Computed values

Task: estimate the DFT-PBEsol result for Zr5CN4 (space group R-3m) (+0.8% biaxial strain in the (10-10) plane).
Answer: a-axis length 3.231 angstrom, c-axis lattice parameter 39.88 angstrom, density ρ 7.191 g/cc, average nearest-neighbour interatomic distance 2.280 angstrom, minimum distance from C to its nearest neighbors 2.289 angstrom and longest C bond length in the first coordination shell 2.299 angstrom

Task: estimate the PET-MAD-S 1.6 (machine-learned potential) result for hP12-tungsten diboride (space group P63/mmc) (+0.5% isotropic strain within the (10-10) plane).
Answer: average volume per atom 9 Å3/atom
In experiments on unstrained WB2 (P63/mmc), the volume is 8.91 Å³/atom (diffraction).

Task: estimate the DFT-PBE result for CdP (space group Pbca).
Answer: density ρ 5.402 g/cc, average nearest-neighbour interatomic distance 2.401 angstrom, a-axis length 5.857 angstrom, unit-cell edge length b 7.638 angstrom, c-axis lattice parameter 7.883 angstrom and average nearest-neighbor distance at the 5-coordinate P site 2.607 angstrom

Task: estimate the MACE-MPA-0 (machine-learned potential) result for ellisite (Tl3AsS3).
Answer: average volume per atom 29 Å3/atom
In experiments on it, the volume is 26.41 Å³/atom (diffraction).